According to PBE, Ba2Pd4PSi3 (P4mm) (remark: doubtful: the k-mesh, or the interpolation on it, may be too coarse) has a N(E) within ~0.2 eV of EF of 0.443 states/eV per atom.
At the GW (G0W0 from PBE) level, ordered In₀.₅Al₀.₅P (P-4m2, #115) (under uniaxial strain of -0.5% in the [110] direction) shows a calculated Eg of 2.22 eV. Experimentally, In0.5Al0.5P (alloy, F-43m) has a smallest direct gap of 2.61 eV (film, 6e+17 carriers per cm³, p-type cladding layer in laser structure, photoreflectance).
At the PBEsol level, Ge7Si9 (Pm) shows a distance from germanium to the closest atom in its first coordination shell of 2.392 Å and a longest Ge–neighbour distance in the first coordination sphere of 2.460 Å.
At the PBEsol level, HfZrW₂Nb₂ (Imm2, #44) shows a calculated Eg of 0.00 eV.
At the PET-OMAD-S (machine-learned potential) level, Ti₂P₄Te (P-6m2, #187) shows a stiffness matrix element C44 of 2.13 GPa.
According to LDA, HfZrSi2O8 (Cmm2) (on the lattice of HfZrTi2O8) has a direction-averaged hole mass mh (harmonic mean) of 2.597 m₀.
At the PBEsol level, Zn₂Al₂O₅ (P6₃/mmc, #194) shows a formation energy from the elements of -2.29 eV atom⁻¹.
At the SevenNet-l3i5 (machine-learned potential) level, BaGa₂Al₂ (C2/m, #12) (remark: without LO-TO splitting) shows a highest optical phonon frequency at Γ of 307 cm^-1.
According to PET-MAD-S 1.6 (machine-learned potential), YP (F-43m, #216) has a Debye temperature ΘD from the average sound velocity of 137.4 K.
At the MACE-MPA-0 (machine-learned potential) level, Li₄Fe₄As₃Bi (P4mm, #99) (under uniaxial strain of -1.6% in the [001] direction) shows a volume per atom of 15.4 A^3/atom.
At the mBJ level, Pb₂ZrTiO₆ (R3m, #160) shows an electron effective mass of 1.84 m₀.
At the MACE-MPA-0 (machine-learned potential) level, B₄P₂AsSb (Pmm2, #25) (under uniaxial strain of -1% in the [001] direction) shows a volume per atom of 13.8 A^3/atom.
At the vdW-DF-cx level, SnGeSeTe (R3m, #160) (under uniaxial strain of +2% in the [0001] direction) shows a volume per atom of 27.0 A^3/atom.
According to rev-vdW-DF2, CoNiGeSi (Pmn2₁, #31) (uniaxial strain ∥ [100]: -2.25%, transverse dimensions constant) has a N(E) within ~0.2 eV of EF of 0.370 states/eV per atom.
According to SCAN, tausonite (SrTiO₃) (under uniaxial strain of +1.5% in the [111] direction) has a calculated minimum vertical band gap of 2.689 eV. In the lab, unstrained SrTiO3 (cubic perovskite, Pm-3m) shows a smallest direct gap of 3.77 eV (single crystal, 300 K, spectroscopic ellipsometry).
At the MACE-MPA-0 (machine-learned potential) level, Ca6SnSiN2 (Fm-3m) shows a compression modulus of 46 GPa.